[vdW-DF] NaI3 [I4/mmm]: volume = 44 A^3/atom
[RPBE] KCaF3 [Pm-3m]: calculated min. direct gap = 6.436 eV; vs experiment: KCaF3 (Pnma): band gap 10.86 eV
[r2SCAN+rVV10] CuSn2ZnO4 [P4mm] (remark: doubtful): N(E) within ~0.2 eV of EF = 0.304 states/eV per atom
[DFT (PBEsol)] Cd4HgSe5 [P3m1], +2.4% biaxial strain in the (0001) plane, other dimensions held: E_strained − E_unstrained = 10.47 meV atom⁻¹, ⟨σ∥⟩ (tension positive) = 2.535 GPa
[DFT-LDA] Cd3Zn3S5Se [P3m1], +2% uniaxial deformation along [11-20]: mh* (harmonic average over directions) = 0.303 m0, E_strained − E_unstrained = 1.764 meV atom⁻¹, uniaxial stress (+ tensile, − compressive) = 1.288 GPa
[DFT (PBE)] Ba2Bi2O5 [P21/c]: a-axis lattice constant = 7.603 Å, lattice parameter b = 7.558 Å, lattice parameter c = 6.366 Å, mass density = 7.139 g cm⁻³, average nearest-neighbor distance ⟨dNN⟩ = 2.240 Å, conventional unit cell angle β = 100.7 degrees; vs experiment: a = 7.341, b = 7.579, c = 6.072 Å (synchrotron X-ray and neutron powder diffraction, on the paper's own axes)
[SevenNet-l3i5 (machine-learned potential)] Sn3GeO8 [I-42m], under 5 GPa pressure: volume = 11 A^3/atom
[DFT (PBEsol)] HfSn2SiO8 [Cmm2], -1.5% uniaxial strain along [010]: me* = 0.32 m0
[PBE+D3(BJ)] trigonal Te, +3% biaxial (0001) strain at constant perpendicular cell length: average nearest-neighbor distance ⟨dNN⟩ = 2.924 Å, smallest first-neighbour distance of tellurium = 2.924 Å, maximum first-shell bond length around tellurium = 2.924 Å
[r2SCAN meta-GGA] AgCuCr2Se4 [Cm]: maximum local spin moment = 3.108 μB
[LAK] Sc2InAlN4 [Cmmm], -2% uniaxial deformation along [100]: volume = 11 A^3/atom
[DFT (PBE)] β-Ge3N4 [P63/m], -1.5% uniaxial deformation along [0001]: E_strained − E_unstrained = 3.368 meV atom⁻¹, uniaxial stress (+ tensile, − compressive) = -5.423 GPa
[HSE06 hybrid DFT] BaSrTi2O6 [Pm], -1.5% uniaxial deformation along [100]: calculated min. direct gap = 3.984 eV; vs experiment: BaSrTi2O6 (alloy, Pm-3m): smallest direct gap 3.96 eV (film, optical transmittance)
[DFT (PBEsol)] PbZn2SeTe2 [Imm2]: calculated band gap Eg = 0.7 eV
[GLLB-SC] CsAu3O2 [P-3m1] (remark: doubtful): mh* (harmonic average over directions) = 0.823 m0
[DFT (PBEsol)] InGaAl2O6 [Cm]: mh* (harmonic average over directions) = 3.175 m0
[DFT (PBE)] rutile NiF2: mass density = 4.655 g cm⁻³, average nearest-neighbor distance ⟨dNN⟩ = 2.024 Å, a-axis lattice constant = 4.720 Å, lattice parameter c = 3.097 Å, ⟨dNN⟩ (Ni site, 6-fold coordination) = 2.028 Å; vs experiment: density 4.7 g/cm³ (tetragonal), a = 4.651, c = 3.084 Å (tetragonal)
[r2SCAN meta-GGA] TlScS2 [P63/mmc], +1% equibiaxial strain in (0001): calculated min. direct gap = 1.805 eV
[r2SCAN+D3(BJ)] MgSiN2 [P-6m2]: N(E) within ~0.2 eV of EF = 0.463 states/eV per atom, average vF = 1.979 10⁵ m/s
[HSE06@PBE] Sn2GeSiO8 [Pm]: calculated min. direct gap = 2.941 eV
[PET-OMat-S (machine-learned potential)] Sn2CdSeTe2 [P3m1]: C11 = 48.60 GPa, C12 = 29.36 GPa, C13 = 15.44 GPa, C33 = 28.58 GPa, C44 = 1.07 GPa
[HSE06 hybrid DFT] ZrGeC2 [P63mc], under 6 GPa pressure: calculated min. direct gap = 1.756 eV
[PET-OMat-S (machine-learned potential)] chalcopyrite CuInSe2 [I-42d], +2% biaxial strain in the (001) plane: volume = 26 A^3/atom; vs experiment: unstrained CuInSe2 (I-42d): volume 24.30 Å³/atom (293 K, diffraction)
[DFT (PBE)] C, sheet, in-plane εxx = εyy = +1.2%: E_strained − E_unstrained = 9.526 meV atom⁻¹, average in-plane stress (tensile positive) = 4.692 N/m
[r2SCAN meta-GGA] LaLuAl2O6 [I-42m], +2% equibiaxial strain in (001) (remark: doubtful): mh* (harmonic average over directions) = 1.323 m0
[DFT-LDA] Mo2Nb3N5 [R-3m]: N(E) within ~0.2 eV of EF = 0.617 states/eV per atom
[MACE-MPA-0 (machine-learned potential)] sudburyite (PdSb) [P63/mmc] (remark: without LO-TO splitting): ω_max(Γ) = 187 cm-1
[PET-OMat-S (machine-learned potential)] Cd4SnS3Te2 [I4mm] (remark: without LO-TO splitting): ω_max(Γ) = 283 cm-1
[AM05] bcc Na: bulk elastic modulus = 10 GPa; vs experiment: bulk modulus 6.8 GPa (bcc, 298 K)
[DFT (PBE)] TaNbV2O10 [Pm]: volume = 13 A^3/atom
[DFT (PBE)] Zr2N2O [P21/m], +3% biaxial (001) strain at constant perpendicular cell length: E_strained − E_unstrained = 32.05 meV atom⁻¹, ⟨σ∥⟩ (tension positive) = 12.27 GPa
[r2SCAN meta-GGA] B2 WMo [Pm-3m]: isotropic aggregate VS = 3.132 km s⁻¹, Debye temperature (elastic) = 414.4 K